Benchmark for GdPt2Sn (P63/mmc)

Lattice constant c: calculated: PBEsol 9.002 Å | experiment: 9.065 Å (diffraction)
Lattice constant a: calculated: PBEsol 4.529 Å | experiment: 4.531 Å (diffraction); 4.532 Å (X-ray diffraction)
Volume: calculated: r2SCAN+rVV10 20.21 Å³/atom; r2SCAN 20.48 Å³/atom; PBE 20.91 Å³/atom | experiment: 20.15 Å³/atom (diffraction)